Computed values

Within AFQMC, CaB2Te4 [I4/m] is found to have an atomization energy per atom of 3.580 eV per atom. Co16NiFe [C2/m] was studied in r²SCAN, where its Ni-site bond length averaged over the 12 nearest neighbours equals 2.483 Å. Within r²SCAN, Zr2Al2TeSe [P4mm] (+2% isotropic strain within the (110) plane) is found to have a lattice strain perpendicular to the (110) planes of -2.901 %. Within r2SCAN0, LaTlInSbSe4 [P2/m] is found to have a V/N of 30.2 Å³ per atom. Within HSE, SrAl2O4 [Ama2] is found to have a computed bandgap of 5.57 eV. Measurements on SrAl2O4 (P21) find a band gap of 6.5 eV. Within SevenNet-l3i5 (machine-learned potential), Al2Cr2C3 [C2/m] (remark: without LO-TO splitting) is found to have a highest optical phonon frequency at Γ of 707 1/cm. Sn2In3Ni4Sb [P3m1] (-2.4% isotropic strain within the (0001) plane) was studied in r²SCAN, where its DOS near EF (about ±0.2 eV) equals 0.350 states/eV per atom, its strain energy equals 10.87 meV atom⁻¹ and its avg. in-plane stress (+ = tension) equals -3.935 GPa. Within GGA-PBEsol, iron monostannide [P6/mmm] is found to have a V/N of 17.1 Å³ per atom. Experiment gives FeSn (P6/mmm) a volume of 18.15 Å³/atom (diffraction).